DFT results

r²SCAN gives Ni7PtCoFe3 (Pmmm) (biaxially strained by -1% in the (001) plane) a net magnetization of 1.36 Bohr magnetons per atom.
GGA-PBEsol predicts that Cu5PtCo (R3m) (biaxially strained by -1.2% in the (0001) plane) has an average DOS within approximately ±0.2 eV of the Fermi level of 0.506 states/eV per atom, a spin polarisation near the Fermi level of -35.06 %, a highest spin magnetic moment among all atomic sites of 1.596 μB, an E(ε) − E(0) of 4.611 meV atom⁻¹ and a mean in-plane stress σ_∥ (positive = tensile) of -5.285 GPa.
r²SCAN+D3(BJ) predicts that Bi3Se4 (R-3m) (biaxially strained by -1% in the (0001) plane) has a cell volume per atom of 28.9 Å³/atom. When unstrained Bi3Se4 (R-3m) is measured, the volume is 29.67 Å³/atom (diffraction).
r²SCAN+D3(BJ) gives C6H14P4O4Te2 (P-1) an enthalpy of formation of -0.14 eV per atom.